Simulation summary

compound & space group & case & functional & remark & result & experimental value \\
\hline
F2HNa & R-3m, No. 166 & - & DFT-HSE06 & - & computed width of the largest electronic gap close to E_F 9.064 eV; computed electronic gap between occupied and empty levels 9.064 eV & - \\
Al3AsP2 & P3m1, No. 156 & tellurium on the phosphorus site (Te_P) (site 1 of 2), 1/18 substitution & HSEsol & - & computed width of the largest electronic gap close to E_F 1.713 eV; maximum site-projected spin moment 0.023 Bohr magnetons & - \\
cubic SZn & - & - & r2SCAN+SOC & - & computed width of the largest electronic gap close to E_F 2.686 eV; computed electronic gap between occupied and empty levels 2.686 eV & band gap = 3.66 eV (zincblende, 300 K, direct) \\
Li2NiO8W2 & P-1, No. 2 & neutral vacancy on the tungsten sublattice (V_W), calculated in a cell of 26 atoms & revPBE & - & computed width of the largest electronic gap close to E_F 0.331 eV; computed electronic gap between occupied and empty levels 0.127 eV & - \\
AlIn3O6 & R3 & - & DFT-PBEsol & - & computed width of the largest electronic gap close to E_F 1.493 eV; computed electronic gap between occupied and empty levels 1.493 eV & - \\
defect chalcopyrite Al2CdTe4 & - & neutral vacancy on the aluminum sublattice (V_Al) (site 1 of 2), calculated in a cell of 35 atoms & DFT-HSE06 & doubtful & computed width of the largest electronic gap close to E_F 1.120 eV & - \\
AlAs3Ga2 & P21, No. 4 & - & vdW-DF-cx & - & computed width of the largest electronic gap close to E_F 0.871 eV; computed electronic gap between occupied and empty levels 0.871 eV & - \\
ordered Ge0.5Si0.5O2 & P21, No. 4 & neutral antisite germanium on the silicon sublattice (Ge_Si), calculated in a cell of 24 atoms & PBE+D3(BJ) & - & computed width of the largest electronic gap close to E_F 3.947 eV; computed electronic gap between occupied and empty levels 3.947 eV & - \\
tetragonal BaO3Ti & P4mm, No. 99 & neutral vacancy on the titanium sublattice (V_Ti), calculated in a cell of 40 atoms & DFT (LDA) & - & computed width of the largest electronic gap close to E_F 2.132 eV; computed electronic gap between occupied and empty levels 0.000 eV & undoped BaO3Ti (P4mm): band gap = 3.55 eV (polycrystal, optical band gap) \\
ordered Ge1.5Si1.5N4 & P-6, No. 174 & aluminum on the germanium site (Al_Ge), 8.33% Al substitution & PBEsol0 & - & computed width of the largest electronic gap close to E_F 3.975 eV; computed electronic gap between occupied and empty levels 1.133 eV; maximum site-projected spin moment 0.334 Bohr magnetons & - \\
epsilon-MoO3 & - & tantalum on the molybdenum site (Ta_Mo), 1/8 substitution & rev-vdW-DF2 & - & computed width of the largest electronic gap close to E_F 1.423 eV; computed electronic gap between occupied and empty levels 0.167 eV & undoped MoO3 (Pnma): optical gap = 3.1 eV (commercial sample, approximate, optical absorption edge) \\
Mo4S3Se4Te & Cm, No. 8 & bromine on the selenium site (Br_Se) (site 1 of 4), 1/8 substitution & r2SCAN+rVV10 & - & computed width of the largest electronic gap close to E_F 0.444 eV; computed electronic gap between occupied and empty levels 0.000 eV & - \\
Zn2Ga3AlO8 & R-3m & - & HSE06@PBE & - & computed width of the largest electronic gap close to E_F 4.684 eV; computed electronic gap between occupied and empty levels 4.684 eV & - \\
GaIn2P3 & P3m1, No. 156 & - & DFT-PBE & - & computed width of the largest electronic gap close to E_F 0.636 eV; computed electronic gap between occupied and empty levels 0.636 eV & - \\
α-Ga4GeO8 & - & - & DFT-PBE & - & computed width of the largest electronic gap close to E_F 1.986 eV; computed electronic gap between occupied and empty levels 1.986 eV & - \\
LaNb2O8Y & C2, No. 5 & neutral vacancy on the oxygen sublattice (V_O) (site 2 of 4), calculated in a cell of 24 atoms & HSE06@PBE & - & computed width of the largest electronic gap close to E_F 3.496 eV; computed electronic gap between occupied and empty levels 1.870 eV & - \\
Ca2O4Sn & Pbam, No. 55 & - & DFT-HSE06 & - & computed width of the largest electronic gap close to E_F 4.267 eV; computed electronic gap between occupied and empty levels 4.267 eV & band gap = 5.05 eV \\
Ge3SSeTe & P3m1, No. 156 & neutral vacancy on the tellurium sublattice (V_Te), calculated in a cell of 24 atoms & DFT-r2SCAN & - & computed width of the largest electronic gap close to E_F 0.483 eV; computed electronic gap between occupied and empty levels 0.483 eV & - \\
CdCr2Se4 & I41/amd, No. 141 & lead on the chromium site (Pb_Cr), 1/8 substitution & PBE0 & doubtful & computed width of the largest electronic gap close to E_F 0.757 eV; computed electronic gap between occupied and empty levels 0.757 eV & undoped CdCr2Se4 (spinel): band gap = 1.3 eV (direct) \\
AsGa2In2P3 & R3m, No. 160 & lead on the indium site (Pb_In) (next to 4 P), 1/8 substitution & LAK & - & computed width of the largest electronic gap close to E_F 0.365 eV; computed electronic gap between occupied and empty levels 0.000 eV & - \\
2H-CuGaO2 & P63/mmc, No. 194 & (0001) biaxial strain, ε_∥ = -1% & rSCAN & - & computed width of the largest electronic gap close to E_F 1.084 eV; computed electronic gap between occupied and empty levels 1.084 eV & unstrained CuGaO2 (delafossite): optical gap = 3.6 eV (direct absorption edge) \\
AlLu4NbO10 & Cc, No. 9 & neutral vacancy on the oxygen sublattice (V_O) (site 4 of 10), calculated in a cell of 32 atoms & DFT-HSE06 & - & computed width of the largest electronic gap close to E_F 2.926 eV; computed electronic gap between occupied and empty levels 1.655 eV & - \\
BN & P-6m2 & - & mBJ & - & computed width of the largest electronic gap close to E_F 5.920 eV; computed electronic gap between occupied and empty levels 5.920 eV & optical gap = 6.04 eV (deep-UV cryogenic micro-photoluminescence of the exciton) \\
MgCdSe2 & R3m & neutral Se vacancy (next to 3 Cd and 1 Mg), 28-atom cell & HSE06@PBE & - & computed width of the largest electronic gap close to E_F 2.347 eV; computed electronic gap between occupied and empty levels 2.347 eV & - \\